First-principles data

We ran r²SCAN on TiC (P63/mmc) and found that its net spin moment is 0.00 Bohr magnetons per atom. When the (010) surface of NaCdInBi2 (P2/m) is calculated with r2SCAN+rVV10, the surface energy γ is 0.38 J m-2. We ran r2SCAN+rVV10 on Sc2Ag3Sb3 (Cmcm) and found that its net spin moment is 0.00 Bohr magnetons per atom. When CrTiF8 (P-1) is calculated with r2SCAN+U+rVV10 (remark: the magnetic order is undecided), the net spin moment is 0.20 Bohr magnetons per atom. We ran r²SCAN on CaCu3Rh2Ge2O12 (Pn-3) and found that its E_f is -1.38 eV per atom. We ran r²SCAN on SmAgUO5 (P212121) and found that its volumetric mass density is 8.40 g/cm^3 and its decomposition energy ΔEd (compound minus competing phases) is 66 meV atom⁻¹. When iron monoantimonide (FeSb) (Pbcm) is calculated with r²SCAN, the net spin moment is 0.00 Bohr magnetons per atom. Measurements on RbPO3 (P21/c) find a formation enthalpy of -1237 kJ/mol (298.15 K, National Bureau of Standards evaluation of decomposition pressures). We ran r²SCAN on rubidium metaphosphate (RbPO3) (Immm) and found that its E_f is -2.32 eV per atom. We ran r²SCAN on SrCdAlF7 (C2/m) and found that its E_f is -3.57 eV per atom. When NiSb2O4 (P42/mbc) is measured, the volume is 14.79 Å³/atom (diffraction). When NiSb2O4 (P21/c) is calculated with r2SCAN+U+rVV10, the average volume per atom is 15.6 Å3/atom. When the (20-21) surface of Co2Rh (P63/mmc) is calculated with r²SCAN, the surface energy γ is 2.42 J m-2. Experimentally, ZnAl2Se4 (I-4) has a volume of 23.58 Å³/atom (diffraction). When zinc aluminum selenide (ZnAl2Se4) (P-3m1) is calculated with r²SCAN, the average volume per atom is 22.3 Å3/atom. When the (01-12) LiCrTc2O6 surface (R3) is calculated with r2SCAN+U, the surface energy γ is 1.37 J m-2. We ran r²SCAN on vanadium dioxyfluoride (VO2F) (P1) and found that its E_f is -2.64 eV per atom. We ran r²SCAN on Y6Co13Cu5 (P-3m1) and found that its elastic shear modulus is 36 GPa and its Young's modulus (Y) is 98 GPa. We ran r2SCAN+rVV10 on YAgTa2Te6 (Cm) and found that its volumetric mass density is 7.50 g/cm^3, its decomposition energy ΔEd (compound minus competing phases) is 157 meV atom⁻¹, its E_coh is 4.46 eV per atom and its DOS at EF is 0.35 per eV per atom. We ran r2SCAN+U on AuCrF3 (P4mm) and found that its maximum local magnetic moment is 2.53 μ_B, its magnetization is 0.00 T, its Fermi-level spin polarization magnitude is 0.00 % and its E(lowest non-FM order) − E(FM) is -55 meV per magnetic atom. We ran r2SCAN+rVV10 on AlNbMoO7 (P21) and found that its volumetric mass density is 4.76 g/cm^3, its decomposition energy ΔEd (compound minus competing phases) is 35 meV atom⁻¹ and its E_coh is 6.33 eV per atom. We ran r²SCAN on Ru2WO6 (P321) and found that its maximum local magnetic moment is 0.68 μ_B, its magnetization is 0.25 T, its Fermi-level spin polarization magnitude is 100 % and its E(lowest non-FM order) − E(FM) is 24.3 meV per magnetic atom. We ran r²SCAN on the (041) CoPd surface (Cmcm) and found that its workfunction is 4.71 eV. We ran r²SCAN on the (22-1) surface of Mn8CuAl3B8 (P2/m) and found that its workfunction is 4.76 eV. When MnHfO3 (P63cm) is calculated with r2SCAN+U, the energy gain of noncollinear order over the lowest collinear state is 8.0 meV per magnetic atom, the stabilisation energy of non-collinear magnetic order at fixed crystal structure is 8.3 meV per magnetic atom, the energy lowering from the most stable planar or collinear to a non-coplanar spin structure is 0.0 meV per magnetic atom, the energy gain of the lowest magnetic state found (collinear or noncollinear) over the trial's own order is 8.0 meV per magnetic atom, the angle between the nearest non-collinear spins is 120 deg and the m_net per magnetic atom (spins free to rotate) is 0.00 μ_B. We ran r²SCAN on BaCaS2 (P4/n) and found that its volumetric mass density is 3.53 g/cm^3, its decomposition energy ΔEd (compound minus competing phases) is 90 meV atom⁻¹ and its E_coh is 4.86 eV per atom. We ran r2SCAN+rVV10 on La2ZnNiS5 (Cmc21) and found that its net spin moment is 0.00 Bohr magnetons per atom.